With a Pourbaix diagram (r2SCAN, with tabulated energies of ions and oxides), we obtain for Cd2Mn3O8 (C2/m, monoclinic) (pH: 14) a largest driving force to decompose in water at pH 14 from 0.6 to 1.5 V of 0.09 eV per atom, a largest share of its atoms other than O and H that dissolve or leave as gas at pH 14 from 0.6 to 1.5 V of 100 % and a volume of the solids with oxygen that it turns into where it is least stable at pH 14 from 0.6 to 1.5 V, over its own of 0.00.